Computed values

- CrFeTa2 [Pm-3m, no. 221]: PBEsol+DMFT calculated band-gap energy 0.00 eV
- FeLaSi2 [Cmcm, no. 63], (001) facet, 4.0 Å slab: hybrid DFT (HSE06) calculated band-gap energy 0.00 eV
- Al2CoCu2PtTa2 [P-4m2, no. 115]: HSEsol calculated band-gap energy 0.00 eV
- InGa2B2P5 [R3m], (11-20) surface, 7.3 Å film: mBEEF calculated band-gap energy 1.04 eV
- Ga2LaPd2Sc [P-3m1, no. 164], (10-10) facet, 15.4 Å slab: HSE03+SOC calculated band-gap energy 0.00 eV
- CaPtAl [Pnma], (100) surface, 10.6 Å film: HSEsol calculated band-gap energy 0.00 eV
- KZn4P3 [R-3m], (11-20) surface, 6.0 Å film: hybrid DFT (HSE06) calculated band-gap energy 1.34 eV
- ZrTi2Pt4Si4 [Imm2]: hybrid DFT (HSE06) calculated band-gap energy 0.00 eV
- HfTe [P-6m2, no. 187], (11-20) facet, 5.5 Å slab: r2SCAN+SOC calculated band-gap energy 0.00 eV
- EuGa [C2/m, no. 12]: hybrid DFT (HSE06) calculated band-gap energy 0.00 eV
- HfN6Sc5 [C2/m, no. 12], (010) facet, 14.2 Å slab: HSE03 calculated band-gap energy 0.00 eV
- F5GaGe [C2/c, no. 15]: hybrid DFT (HSE06) calculated band-gap energy 5.50 eV
- MgYCo3Cu [R3m]: PBEsol+DMFT calculated band-gap energy 0.00 eV
- LaPdPt2Si2 [P-3m1, no. 164]: SG4 calculated band-gap energy 0.00 eV
- Ti2Cr2CN3 [R-3m], (11-20) surface, 5.9 Å film: hybrid DFT (HSE06) calculated band-gap energy 0.00 eV
- Fe7Co2 [P-3m1], (10-10) surface, 10.3 Å film: HSE03 calculated band-gap energy 0.00 eV
- zinc-blende CdSe [F-43m]: DFT (PBEsol) calculated band-gap energy 0.48 eV [experiment: band gap = 1.7 eV (zincblende, 300 K)]
- CuGeP2, thin film exposing the (110) face, thickness ≈ 8 Å, indices referred to the ordered cell, As substituted for the outermost P: HISS (remark: doubtful) calculated band-gap energy 0.23 eV
- GeSe4Sn [P21/m, no. 11], atomically thin sheet, 2 monolayers: HSE03 calculated band-gap energy 0.66 eV
- GaTiZn [P-6m2, no. 187], (11-20) facet, 8.4 Å slab: hybrid DFT (HSE06) calculated band-gap energy 0.00 eV
- Ti2VSi2Ge [Cmmm], (010) surface, 12.8 Å film: r2SCAN+rVV10 calculated band-gap energy 0.00 eV
- Cd3Mg2Te5 [I-4m2, no. 119]: hybrid DFT (HSE06) calculated band-gap energy 2.12 eV [experiment: Cd0.6Mg0.4Te (alloy, F-43m): band gap = 2.35 eV (film, 5 K)]
- Cu3PdPt2 [P4/mmm, no. 123]: hybrid DFT (HSE06) calculated band-gap energy 0.00 eV
- ScZrRuFe [F-43m], (110) surface, 8.9 Å film: DFT (PBEsol) calculated band-gap energy 0.00 eV